{"formula": "SrTiO3", "sg": "Amm2", "case": "on the lattice of BaTiO3", "xc": "PBE", "calculated minimum direct band gap [eV]": 3.117, "observed": "unstrained SrTiO3 (Pm-3m): smallest direct gap = 3.85 eV (spectroscopic ellipsometry at room temperature)"}
{"formula": "Mg1 O2 Zn1", "sg": "P-6m2", "xc": "WC", "calculated minimum direct band gap [eV]": 2.048, "observed": "Mg1 O2 Zn1 (alloy, P63mc): band gap = 4.5 eV (film)"}
{"formula": "TiWO5", "sg": "Pmn21", "case": "at 15 GPa", "xc": "optB88-vdW", "calculated minimum direct band gap [eV]": 1.341}
{"formula": "Mg2 O6 Si1 Sn1", "sg": "Cm", "xc": "mBJ", "calculated minimum direct band gap [eV]": 4.085}
{"formula": "C1 O4 Sn1", "sg": "Cc", "xc": "HSE06@PBE", "calculated minimum direct band gap [eV]": 4.278}
{"formula": "S1 Se6 Te1 W4", "sg": "Cm", "case": "(100) plane strained biaxially by -0.75%", "xc": "r²SCAN+D3(BJ)", "calculated minimum direct band gap [eV]": 1.389}
{"formula": "Na2TaNbO6", "sg": "R3", "case": "+1.5% biaxial strain in the (0001) plane", "xc": "r²SCAN", "calculated minimum direct band gap [eV]": 4.689}
{"formula": "Ge2 O6 Sn1", "sg": "C222", "xc": "PBEsol0", "calculated minimum direct band gap [eV]": 4.957}
{"formula": "F2 Hf1 N2 Sn1", "sg": "P-4m2", "xc": "HSE06", "calculated minimum direct band gap [eV]": 3.008}
{"formula": "Cd1 O6 Sb1 Ta1", "sg": "F-43m", "xc": "HSE03", "calculated minimum direct band gap [eV]": 1.602}
{"formula": "Na2La2Zr3O10", "sg": "I4/mmm", "case": "on the lattice of Na2La2Ti3O10", "xc": "r²SCAN", "calculated minimum direct band gap [eV]": 3.775}
{"formula": "Ge3 N8 Sn3", "sg": "P-6", "xc": "HSE06", "calculated minimum direct band gap [eV]": 1.842}
{"formula": "InAlO3", "sg": "P63/mmc", "case": "at 4.5 GPa", "xc": "rSCAN", "calculated minimum direct band gap [eV]": 3.491}
{"formula": "Bi2 Se2 Te1", "case": "2D sheet", "xc": "HSE06@PBE", "calculated minimum direct band gap [eV]": 1.773}
{"formula": "Cd5 S1 Se7 Zn3", "sg": "R3m", "case": "-3.6% (0001) biaxial strain, out-of-plane dimension fixed", "xc": "vdW-DF-cx", "calculated minimum direct band gap [eV]": 0.735}
{"formula": "aluminum nitride", "sg": "Fm-3m", "xc": "HSE06", "calculated minimum direct band gap [eV]": 7.332, "observed": "AlN (F-43m): smallest direct gap = 5.93 eV (film, spectroscopic ellipsometry)"}
{"formula": "Au1 Cl6 Cs2 Ga1", "sg": "Fm-3m", "case": "in the Rb2AuGaCl6 lattice", "xc": "HSE03", "calculated minimum direct band gap [eV]": 0.213}
{"formula": "Se1 Te1 W1", "sg": "P6_3mc", "xc": "PW91", "calculated minimum direct band gap [eV]": 1.379}
{"formula": "Ge2 Hf1 O8 Zr1", "sg": "I-4", "case": "pressurized to 2.5 GPa", "xc": "PBE0@PBE", "calculated minimum direct band gap [eV]": 6.761}
{"formula": "α-Sr3P2O8", "sg": "R-3m", "case": "(0001) plane strained biaxially by +0.8%", "xc": "PBE", "calculated minimum direct band gap [eV]": 5.608}
{"formula": "Ge1 O4 Si1", "sg": "C222_1", "case": "(010) plane strained biaxially by +1%", "xc": "PBEsol", "calculated minimum direct band gap [eV]": 4.335}
{"formula": "Ge1 O4 Zn3", "sg": "Cm", "xc": "HSE06", "calculated minimum direct band gap [eV]": 2.567}
{"formula": "Al3 Ga1 Mg2 O8", "sg": "Cm", "case": "ε_[010] = -0.75%, uniaxial", "xc": "PBEsol", "calculated minimum direct band gap [eV]": 3.389}
{"formula": "S3 Se3 Sn2 Ti1", "sg": "P3m1", "case": "(0001) plane strained biaxially by +0.8%", "xc": "LDA", "remark": "doubtful: the gap is so narrow that the bands may be crossed or inverted", "calculated minimum direct band gap [eV]": 0.304}
{"formula": "lithium gallate", "sg": "P4/mmm", "case": "ε_[001] = +1.6%, uniaxial", "xc": "HSE06@PBE", "calculated minimum direct band gap [eV]": 3.010, "observed": "unstrained LiGaO2 (Pna21): band gap = 5.6 eV (powder, optical band gap)"}
{"formula": "silver antimony selenide", "sg": "P3m1", "xc": "WC", "calculated minimum direct band gap [eV]": 0.463}
{"formula": "lead metastannate", "sg": "R3m", "xc": "WC", "calculated minimum direct band gap [eV]": 1.664, "observed": "PbSnO3 (Fd-3m): band gap = 2.8 eV (powder, UV-vis diffuse reflectance)"}
{"formula": "Hg1 Mg2 Se1 Te2", "sg": "I-4m2", "case": "in the HgCd2SeTe2 lattice", "xc": "HSE03", "calculated minimum direct band gap [eV]": 1.144}
{"formula": "C1 K1 O2", "sg": "Pbam", "case": "+4.5% shear deformation between [010] and [001]", "xc": "HSE06", "calculated minimum direct band gap [eV]": 4.490}
{"formula": "lithium fluoride", "case": "ε_[001] = -1%, uniaxial", "xc": "HSE06@PBE", "calculated minimum direct band gap [eV]": 11.07, "observed": "unstrained LiF (Fm-3m): band gap = 14.2 eV (bulk)"}
{"formula": "Cd1 O2 Sn1", "sg": "P4mm", "xc": "HSE06@PBE", "calculated minimum direct band gap [eV]": 1.469}
{"formula": "rhombohedral germanium telluride", "case": "pressurized to 1.5 GPa", "xc": "PBEsol0", "calculated minimum direct band gap [eV]": 1.178}